formula; space group; system; functional; remark; result; observed
orthorhombic Sc2HfO4; Cmmm; -; DFT (PBEsol); without LO-TO splitting; highest zone-center phonon frequency 513 cm-1; -
zircon (ZrSiO4); -; +1.5% equibiaxial strain in (110); SevenNet-l3i5 (machine-learned potential); -; volume 11.5 Å³/atom; unstrained ZrSiO4 (I41/amd): volume 10.86 Å³/atom (diffraction)